At the r2SCAN0 level, hexagonal potassium cadmium zinc arsenide K2CdZnAs2 (No. 187) shows a theoretical Eg (direct) of 1.339 eV.
According to r2SCAN+rVV10, trigonal In2SeS (No. 164) has a theoretical Eg (direct) of 1.030 eV.
According to HSE06 hybrid DFT, defect chalcopyrite CdGa2Se4 ((001) biaxial strain, ε = +4.5%) has a theoretical Eg (direct) of 2.159 eV. Experiment gives unstrained CdGa2Se4 (thiogallate, I-4) a smallest direct gap of 2.32 eV (300 K, allowed transition, optical).
According to HSE06@PBE, tetragonal HfGeSi4N8 (No. 82) has a theoretical Eg (direct) of 3.892 eV.
According to HSE06 hybrid DFT, tetragonal Ga3PAs2 (No. 119) has a theoretical Eg (direct) of 1.485 eV.
At the PBE0 level, orthorhombic Ge2N2O (No. 36) ((001) biaxial strain, ε = +1.5%) shows a theoretical Eg (direct) of 4.604 eV.
At the HSE06@PBE level, Li6NI3 (I4/m) shows a theoretical Eg (direct) of 3.732 eV.
At the HSE06 hybrid DFT level, rhombohedral lead tin telluride PbSnTe2 (No. 166) shows a theoretical Eg (direct) of 0.612 eV.
At the GLLB-SC level, orthorhombic NaSi2N3 (No. 36) shows a theoretical Eg (direct) of 7.000 eV.
At the GW (G0W0@PBEsol) level, cubic lead selenide PbSe (No. 216) shows a theoretical Eg (direct) of 1.590 eV. Experimentally, PbSe (rocksalt, Fm-3m) has a smallest direct gap of 0.29 eV (300 K, direct).
According to PBE0@PBE, cubic perovskite AlLaO3 has a theoretical Eg (direct) of 6.027 eV. As measured, AlLaO3 (R-3c) has a band gap of 5.6 eV (single crystal, optical measurement).
At the GW (G0W0@PBE) level, orthorhombic GeSiO4 (No. 65) (+1.5% axial strain along [100] at fixed cross-section) shows a theoretical Eg (direct) of 4.861 eV.
At the DFT-LDA level, Cd3F2Br2Cl2 (Fmmm) (+0.5% uniaxial strain along [001]) shows a theoretical Eg (direct) of 2.169 eV.
According to rVV10, AlB3N4 (Amm2) (at 0.5 GPa) has a theoretical Eg (direct) of 2.664 eV.
At the HSE06@PBE level, YNbO4 (Cmmm) (on the lattice of BiNbO4) shows a theoretical Eg (direct) of 4.331 eV. Experimentally, unstrained YNbO4 (monoclinic fergusonite, C2/c) has a band gap of 4.56 eV (powder, 300 K, diffuse reflectance).
At the r2SCAN meta-GGA level, thortveitite-type Cd2As2O7 (No. 12) shows a theoretical Eg (direct) of 2.983 eV.
According to optB88-vdW, Pb2SSe (Pmmn) (at 1.5 GPa) has a theoretical Eg (direct) of 0.420 eV. As measured, PbS0.5Se0.5 (alloy, Fm-3m) at ambient pressure has a band gap of 0.33 eV (300 K).
According to HSE06@PBE, orthorhombic CsHClF (No. 46) ((010) biaxial strain, ε = -1%) has a theoretical Eg (direct) of 6.663 eV.
At the PBE0@PBE level, InGa3Se3S (P3m1) shows a theoretical Eg (direct) of 1.966 eV.
At the PBEsol+U level, InAlZnO4 (R3m) shows a theoretical Eg (direct) of 2.158 eV.
According to HSE03, Mg2CdZn3O6 (P3m1) (-1.2% biaxial strain in the (11-20) plane) has a theoretical Eg (direct) of 2.836 eV.
According to HSE06@PBE, Rb3NaMg4F12 (Im-3m) (+2.25% biaxial strain in the (111) plane) has a theoretical Eg (direct) of 8.631 eV.
According to HSE06@PBE, hexagonal gallium telluride GaTe (No. 186) has a theoretical Eg (direct) of 1.085 eV. In experiments on GaTe (P63/mmc), the smallest direct gap is 1.45 eV (film, optical transmission).
At the DFT (PBE) level, monoclinic Cd4S2SeTe (No. 8) (+3% axial strain along [010] at fixed cross-section) shows a theoretical Eg (direct) of 0.689 eV.
At the HSE06@PBE level, monoclinic GeSi2O6 (No. 5) ((001) biaxial strain, ε = -1.6%) shows a theoretical Eg (direct) of 6.894 eV.
According to DFT (PBE), trigonal SnGeSi2O8 (No. 156) has a theoretical Eg (direct) of 3.053 eV.
According to WC, BaSrHfTiO6 (Pmmm) has a theoretical Eg (direct) of 2.433 eV.
According to r2SCAN meta-GGA, monoclinic In2GeSiO7 (No. 8) ((001) biaxial strain, ε = -3%) has a theoretical Eg (direct) of 3.516 eV.
At the DFT (PBEsol) level, rhombohedral MgHgSeTe (No. 160) shows a theoretical Eg (direct) of 0.228 eV.
At the GLLB-SC level, monoclinic Ge5SiN8 (No. 6) shows a theoretical Eg (direct) of 3.829 eV.
According to DFT (PBE), cubic scandium indium nitride Sc3InN4 (No. 221) has a theoretical Eg (direct) of 0.727 eV.
At the PBE+D3(BJ) level, trigonal gallium aluminum nitride GaAlN2 (No. 156) ((0001) biaxial strain, ε = -1%) shows a theoretical Eg (direct) of 2.603 eV.